Calculated properties

formula & symmetry & system & measured & theory & remark & result \\
\hline
ZrGeO4 & P21 & - & - & SevenNet-0 (machine-learned potential) & doubtful: it relaxed to a cell whose proportions differ from the given one's by over 8% & VRH shear modulus G 69.64 GPa; Young's modulus (Voigt–Reuss–Hill average) 185.5 GPa; Poisson's ratio ν$_H$ in the Hill approximation 0.332; polycrystalline longitudinal sound velocity 7.020 km s⁻¹; transverse sound velocity v$_t$ of the polycrystalline aggregate 3.522 km s⁻¹; Debye characteristic temperature from elastic data 525.1 K \\
monoclinic ZrNbNO$_3$ & P2$_1$, no. 4 & - & - & MACE-MPA-0 (machine-learned potential) & - & VRH shear modulus G 82.18 GPa; Young's modulus (Voigt–Reuss–Hill average) 213.4 GPa; Poisson's ratio ν$_H$ in the Hill approximation 0.298; polycrystalline longitudinal sound velocity 7.041 km s⁻¹; transverse sound velocity v$_t$ of the polycrystalline aggregate 3.776 km s⁻¹; Debye characteristic temperature from elastic data 551.1 K \\
rhombohedral CsLiTa$_2$O$_6$ (cesium lithium tantalum oxide) & R3m, no. 160 & - & - & MACE-MPA-0 (machine-learned potential) & - & VRH shear modulus G 30.40 GPa; Young's modulus (Voigt–Reuss–Hill average) 83.51 GPa; Poisson's ratio ν$_H$ in the Hill approximation 0.373 \\
tetragonal InTe & I4/mcm & - & - & GGA-PBE & doubtful & VRH shear modulus G 11.89 GPa; Young's modulus (Voigt–Reuss–Hill average) 29.66 GPa; c$_{11}$ 29.78 GPa; c$_{12}$ 12.51 GPa; c$_{13}$ 11.41 GPa; c$_{33}$ 49.88 GPa \\
GaAlN2 & Pmn21 & - & - & PET-MAD-S 1.6 (machine-learned potential) & - & VRH shear modulus G 118.7 GPa; Young's modulus (Voigt–Reuss–Hill average) 295.8 GPa; Poisson's ratio ν$_H$ in the Hill approximation 0.246; estimated Vickers hardness (empirical correlation) 17.92 GPa; polycrystalline longitudinal sound velocity 8.613 km s⁻¹; transverse sound velocity v$_t$ of the polycrystalline aggregate 4.997 km s⁻¹ \\
orthorhombic ZrAlB$_4$ (zirconium aluminum boride) & Pmmm, no. 47 & - & - & PET-MAD-S 1.6 (machine-learned potential) & - & VRH shear modulus G 106.5 GPa; Young's modulus (Voigt–Reuss–Hill average) 266.7 GPa; Poisson's ratio ν$_H$ in the Hill approximation 0.252; polycrystalline longitudinal sound velocity 8.333 km s⁻¹; transverse sound velocity v$_t$ of the polycrystalline aggregate 4.796 km s⁻¹; Debye characteristic temperature from elastic data 744.7 K \\
tetragonal CdHgSe$_2$ (cadmium mercury selenide) & P$\bar{4}$m2, no. 115 & - & - & GGA-PBEsol & - & VRH shear modulus G 14.63 GPa; Young's modulus (Voigt–Reuss–Hill average) 40.11 GPa; c$_{11}$ 76.71 GPa; c$_{12}$ 32.71 GPa; c$_{13}$ 46.37 GPa; c$_{33}$ 62.07 GPa \\
orthorhombic InAlSbAs & Pmm2, no. 25 & constrained to the InGaSbAs lattice & - & PET-MAD-S 1.6 (machine-learned potential) & - & VRH shear modulus G 26.13 GPa; Young's modulus (Voigt–Reuss–Hill average) 67.59 GPa; Poisson's ratio ν$_H$ in the Hill approximation 0.293; polycrystalline longitudinal sound velocity 4.266 km s⁻¹; transverse sound velocity v$_t$ of the polycrystalline aggregate 2.307 km s⁻¹; Debye characteristic temperature from elastic data 250.6 K \\
rhombohedral Mg$_2$SbBr & R3m, no. 160 & - & - & DFT-LDA & doubtful & VRH shear modulus G 6.46 GPa; Young's modulus (Voigt–Reuss–Hill average) 17.80 GPa; c$_{11}$ 53.14 GPa; c$_{12}$ 36.66 GPa; c$_{13}$ 15.06 GPa; c$_{33}$ 20.62 GPa \\
zinc blende boron phosphide & F$\bar{4}$3m, no. 216 & - & shear modulus 136 GPa, Young's modulus 324 GPa, C11 315 GPa (cubic, single crystal, 298 K), C12 83 GPa (single crystal, picosecond interferometry at room temperature), C44 160 GPa (zincblende, 298 K, Brillouin scattering) & PBE+D3(BJ) & - & VRH shear modulus G 169.2 GPa; Young's modulus (Voigt–Reuss–Hill average) 381.3 GPa; c$_{11}$ 352.3 GPa; c$_{12}$ 79.33 GPa; c$_{44}$ 195.4 GPa \\
RuWC2 & P3m1 & - & - & PET-MAD-S 1.6 (machine-learned potential) & - & VRH shear modulus G 16.51 GPa; Young's modulus (Voigt–Reuss–Hill average) 48.51 GPa; c$_{11}$ 296.3 GPa; c$_{12}$ 211.7 GPa; c$_{13}$ 241.2 GPa; c$_{33}$ 416.5 GPa \\
hexagonal HgO (mercury(II) oxide) & P6$_3$mc, no. 186 & - & - & GGA-PBE & - & VRH shear modulus G 7.44 GPa; Young's modulus (Voigt–Reuss–Hill average) 21.58 GPa; energy relative to zinc blende -7.91 meV per atom; Poisson's ratio ν$_H$ in the Hill approximation 0.451; polycrystalline longitudinal sound velocity 2.933 km s⁻¹; transverse sound velocity v$_t$ of the polycrystalline aggregate 0.877 km s⁻¹ \\
AuCuSn2 & P3m1 & - & - & PET-OMat-S (machine-learned potential) & - & VRH shear modulus G 23.69 GPa; Young's modulus (Voigt–Reuss–Hill average) 64.02 GPa; c$_{11}$ 93.77 GPa; c$_{12}$ 60.72 GPa; c$_{13}$ 53.06 GPa; c$_{33}$ 128.1 GPa \\
tetragonal Ti-W-Ni compound TiWNi$_2$ & P4/mmm, no. 123 & - & - & PET-OMat-S (machine-learned potential) & - & VRH shear modulus G 70.03 GPa; Young's modulus (Voigt–Reuss–Hill average) 187.2 GPa; c$_{11}$ 315.4 GPa; c$_{12}$ 132.9 GPa; c$_{13}$ 136.4 GPa; c$_{33}$ 280.6 GPa \\
tetragonal Sc$_4$AlN$_5$ (scandium aluminum nitride) & I4/mmm, no. 139 & - & - & GGA-PBE & - & VRH shear modulus G 155.8 GPa; Young's modulus (Voigt–Reuss–Hill average) 371.5 GPa; c$_{11}$ 417.2 GPa; c$_{12}$ 63.31 GPa; c$_{13}$ 116.5 GPa; c$_{33}$ 382.4 GPa \\
tetragonal SnCSi$_{14}$ & P$\bar{4}$2m, no. 111 & - & - & PET-OMat-S (machine-learned potential) & - & VRH shear modulus G 56.84 GPa; Young's modulus (Voigt–Reuss–Hill average) 140.7 GPa; c$_{11}$ 148.9 GPa; c$_{12}$ 59.27 GPa; c$_{13}$ 61.90 GPa; c$_{33}$ 141.0 GPa \\